Computed values

With r2SCAN+rVV10, we obtain for Cr2ZrTe4 (space group P21/m, monoclinic) a volume per atom of 25.6 Å³/atom.

With r2SCAN meta-GGA, we obtain for β-InSe (space group P63/mmc) a magnetization M of 0.00 Bohr magnetons per atom.

With r2SCAN meta-GGA, we obtain for Zn17Ti15N32 (space group P1, triclinic) (remark: the magnetic order is undecided) a magnetization M of 0.03 Bohr magnetons per atom.

With r2SCAN meta-GGA, we obtain for Os4Ir5 (space group I4/mmm, tetragonal) a volume per atom of 14.1 Å³/atom.

Calculations on NiPt2Sn6 (space group I4/mmm, tetragonal) with r2SCAN meta-GGA yield a bulk modulus of 102 GPa.

Calculations on Y8Al3AsO19 (space group P21, monoclinic) with r2SCAN meta-GGA yield a bulk modulus of 144 GPa.

Calculations on the (10-10) face of Mg3ZnO4 (space group P63mc, hexagonal) with r2SCAN meta-GGA yield a valence band maximum below the vacuum level of 6.00 eV.

Calculations on CoNi8Cu6 (space group P-3m1, trigonal) with r2SCAN meta-GGA yield a volume per atom of 10.9 Å³/atom.

Calculations on Tl2MoO6 (space group P321, trigonal) with r2SCAN meta-GGA yield a ΔHf of -1.30 eV atom⁻¹.

Calculations on the (0001) face of Ti3In2C2 (space group P-3m1, trigonal) with r2SCAN meta-GGA yield a vacuum work function of 4.14 eV.

Calculations on NiTi7V7O24(PO4) (space group P1, triclinic) with r2SCAN+U (remark: the magnetic order is undecided) yield a site magnetic moment (max.) of 1.70 μ_B, a magnetic polarization J of 0.18 T and an energy change from FM to the most stable non-FM ordering of -1 meV per magnetic atom.

Calculations on AcP (space group R-3m, rhombohedral) with r2SCAN meta-GGA yield a ΔHf of -1.70 eV atom⁻¹.

With r2SCAN meta-GGA, we obtain for Ta5Ag (space group C2/m, monoclinic) a volume per atom of 17.9 Å³/atom.

Calculations on the (110) face of Sr16Bi8AuSc7O48 (space group P-1, triclinic) with r2SCAN meta-GGA (remark: may be polar) yield a specific surface energy of 1.12 J/m².

With r2SCAN meta-GGA, we obtain for the (001) surface of Cu2BeSnS4 (space group I-42m) a valence band maximum below the vacuum level of 4.85 eV.

Calculations on the (011) surface of BaV8O21 (space group P-1) with r2SCAN meta-GGA yield a specific surface energy of 0.28 J/m².

Calculations on CuAlSi2P4 (space group I-4, tetragonal) with HISS yield a calculated electronic band gap at the HISS level of 1.95 eV and a calculated HISS minimum direct gap minus fundamental gap of 0.00 eV.

Calculations on Ag2HgGeTe2Se2 (space group C2, monoclinic) with HSE06 hybrid DFT yield a calculated direct band gap of 0.58 eV.

Calculations on the (101) surface of Cs8(N3)7(OH) (space group Pmm2) with r2SCAN meta-GGA yield a specific surface energy of 0.14 J/m².

Calculations on Y2Ni (space group P3m1) with DFT (PBEsol) yield a mass density of 5.59 g/cc, a formation energy with respect to competing phases of 58 meV per atom and an electronic density of states at the Fermi level N(EF) of 1.61 per eV per atom.

With r2SCAN meta-GGA, we obtain for the (001) surface of Mn2RuIr3 (space group P4/mmm) a specific surface energy of 2.76 J/m².

With r2SCAN meta-GGA, we obtain for o-Ni4B3 a ΔHf of -0.28 eV atom⁻¹. As measured, it has a formation enthalpy of -179.1 kJ/mol, or -0.2652 eV/atom (orthorhombic, 298 K).

Calculations on MgFe2O4 (space group P4122, tetragonal) with r2SCAN meta-GGA yield a magnetization M of 0.00 Bohr magnetons per atom. In the lab, MgFe2O4 (spinel, Fd-3m) shows a saturation moment per atom of 0.157 μB.

With G0W0 from r2SCAN, we obtain for zircon-type TaBO4 a calculated minimum direct gap minus fundamental gap from G0W0, excluding exciton binding of 0.04 eV.

Calculations on the (01-11) face of Ca23HgSb8(BO3)8 (space group P3, trigonal) with r2SCAN meta-GGA yield a specific surface energy of 0.92 J/m².

Calculations on the (111) face of Cu3TaO4 (space group C2/c, monoclinic) with r2SCAN+U+rVV10 yield a specific surface energy of 0.80 J/m².

Calculations on Sc2AsS (space group P4/nmm, tetragonal) with r2SCAN meta-GGA yield a volume per atom of 19.1 Å³/atom.

With r2SCAN meta-GGA, we obtain for Ti9Si2C6 (space group P-31m) a volume per atom of 12.6 Å³/atom.

With r2SCAN meta-GGA, we obtain for Co2TiGe (space group Fm-3m, cubic) a site magnetic moment (max.) of 1.20 μ_B, a magnetic polarization J of 0.48 T, an abs((N_↑ − N_↓)/(N_↑ + N_↓)) at EF of 100 % and an energy change from FM to the most stable non-FM ordering of 140 meV per magnetic atom. In the lab, it shows a net moment of 0.497 μB/atom (roughly, at 2 K, by SQUID magnetometry, on a polycrystal).

With r2SCAN meta-GGA, we obtain for CaTiN2 (space group Cmc21, orthorhombic) a magnetization M of 0.00 Bohr magnetons per atom.

Calculations on Mn2CrTaO6 (space group R32) with r2SCAN+U yield a volume per atom of 11.2 Å³/atom.

Calculations on Zn2O(CN2) (space group P-4m2, tetragonal) with r2SCAN meta-GGA yield a calculated E_gap of 2.46 eV.